At the MACE-MPA-0 (machine-learned potential) level, monoclinic SnCSi2O8 (C2) shows a lowest ω_opt(Γ) (< 0 if imaginary) of 103.2 cm^-1. At the DFT-r2SCAN level, GaAlP2 (P3m1) (+1.6% uniaxial strain along [0001]) shows an average volume per atom of 20.6 Å^3/atom. According to PET-MAD-S 1.6 (machine-learned potential), hexagonal NaHgP (P6_3mc) has a GH of 13.85 GPa, a Hill-averaged Young's modulus of 35.93 GPa, a single-crystal elastic constant C11 of 93.38 GPa, a single-crystal elastic constant C12 of 32.57 GPa, a single-crystal elastic constant C13 of 4.99 GPa and a single-crystal elastic constant C33 of 35.25 GPa. According to PBE+U, MnV2P4O14 (P-1) has a formation energy from the elements of -2.66 eV atom⁻¹. According to DFT (LDA), hexagonal Mn3Fe3SnGe (P-6m2) (at a pressure of 5 GPa) has a net spin moment of 1.24 μB per atom. At the DFT-PBEsol level, tetragonal Li4AsH (I4_1/a) shows an εs of 25.2. According to DFT-PBEsol, orthorhombic CrCoF2Cl2 (Cmmm) (remark: without LO-TO splitting) has a highest Γ-point phonon frequency of 436 cm^-1. At the DFT-PBE level, In2GaAlSe6 (R3) (remark: doubtful) shows a density of states N(E) averaged over approximately EF ± 0.2 eV of 0.020 states/eV per atom. According to r2SCAN+rVV10, HfZr3Se8 (R-3m) (+3.6% shear strain between [0001] and [1-100]) has a density of states N(E) averaged over approximately EF ± 0.4 eV of 0.315 states/eV per atom. At the DFT-HSE06 level, CsNaCl2 (Cmcm) shows a calculated minimum direct band gap of 5.981 eV. According to DFT-PBE, cubic Pb2TiSnO6 (Fm-3m) (-2% uniaxial deformation along [110]) (remark: doubtful) has a conduction-band effective mass of 0.30 m_e. At the PET-OMAD-S+D3(BJ) (machine-learned potential) level, trigonal ordered W0.5Mo0.5S1.5Te0.5 (P3m1) shows an average volume per atom of 17.9 Å^3/atom. According to MACE-MPA-0 (machine-learned potential), tetragonal TaHfC2 (P4/mmm) has a formation energy from the elements of -0.87 eV atom⁻¹. At the DFT-PBE level, rhombohedral Sc6InN7 (R-3m) (+2.25% uniaxial deformation along [11-20]) shows an average volume per atom of 11.9 Å^3/atom. According to EAM (force field), Co2Al3 (R-3m) (remark: doubtful: it relaxed to a cell whose proportions differ from the given one's by over 8%) has a single-crystal elastic constant C44 of 40.94 GPa, a νH of 0.296, a longitudinal wave speed cL in a polycrystal of 5.684 km/s, a transverse sound velocity vt of the polycrystalline aggregate of 3.060 km/s and an elastic-constant Debye temperature TD of 419.6 K. At the DFT (LDA) level, hexagonal AuInO2 (P6_3/mmc) shows a calculated band gap of 0.00 eV. At the DFT-PBE level, orthorhombic PtNi5Si3 (Amm2) (+1.2% isotropic strain within the (001) plane) shows a density of states N(E) averaged over approximately EF ± 0.2 eV of 0.268 states/eV per atom. According to DFT-PBE, an ultrathin sheet of ZnGe2O3 has a mean NN distance of 2.053 Å, a vertical distance between the top and bottom atoms of 2.023 Å, an a-axis lattice constant of 5.288 Å, a lattice parameter b of 16.02 Å and a ⟨d⟩ from the Ge site to its 4 NNs of 2.103 Å. At the SevenNet-l3i5 (machine-learned potential) level, WGeSi (Amm2) shows an average volume per atom of 14.5 Å^3/atom. According to DFT-PBEsol, rhombohedral FeAlO3 (R32) (at a pressure of 2 GPa) (remark: without LO-TO splitting) has a highest Γ-point phonon frequency of 678 cm^-1. At the DFT-PBEsol level, GaAl3O6 (R3) (+4.5% shear strain between [11-20] and [1-100]) shows a mean NN distance of 1.862 Å, a distance from gallium to the closest atom in its first coordination shell of 1.891 Å and a longest center-to-vertex distance in the Ga coordination polyhedron of 2.139 Å. According to AM05, cubic perovskite cesium germanium iodide has a calculated band gap of 0.47 eV. Measurements on CsGeI3 (R3m) find a band gap of 1.63 eV. According to GFN1-xTB (tight binding), monoclinic ordered Al0.5Ga1.5O3 (Cm) (+1% isotropic strain within the (010) plane) has an E_strained − E_unstrained of 1.682 meV/atom and a mean biaxial stress (tension positive) of 2.406 GPa. According to DFT-PBE, rhombohedral PbSnTe2 (R-3m) (remark: doubtful) has a hole effective mass (harmonic mean over directions) of 0.080 m_e. Experimentally, Pb0.50Sn0.50Te (alloy) has a hole mass of 0.385 m_e (4.5e+20 carriers per cm³, 77 K, electric susceptibility mass, p-type, infrared reflectivity). According to MACE-MPA-0 (machine-learned potential), beta-Fe2PO5 (I41/amd) has an average volume per atom of 11.7 Å^3/atom. Experimentally, Fe2PO5 (I41/amd) has a volume of 11.08 Å³/atom (293 K, diffraction). At the DFT-PBE level, Ta4NbN5 (Amm2) (-1% biaxial strain in the (001) plane) shows a density of states N(E) averaged over approximately EF ± 0.2 eV of 0.040 states/eV per atom, an E_strained − E_unstrained of 5.443 meV/atom and a mean biaxial stress (tension positive) of -7.907 GPa. At the DFT-r2SCAN level, trigonal InGa2N3 (P3m1) shows a K0 of 169 GPa. According to DFT-PBE, CdI2-type rhodium ditelluride has a density of states N(E) averaged over approximately EF ± 0.2 eV of 0.530 states/eV per atom and an avg. Fermi velocity vF of 6.495 10⁵ m/s. At the PBE+D3 level, In2GaAl2Sb5 (R3m) (+0.5% uniaxial strain along [1-100]) shows an average volume per atom of 32.4 Å^3/atom. According to DFT-r2SCAN, CdLiBi (P4/nmm) has an average volume per atom of 23.7 Å^3/atom. According to DFT (LDA), CdBi4Te7 (P-3m1) (remark: doubtful: the gap is so narrow that the bands may be inverted) has a hole effective mass (harmonic mean over directions) of 0.146 m_e. At the DFT-PBE level, cubic CoPt (Pm-3m) shows an average volume per atom of 13.7 Å^3/atom. As measured, CoPt (P4/mmm) has a volume of 13.34 Å³/atom (diffraction).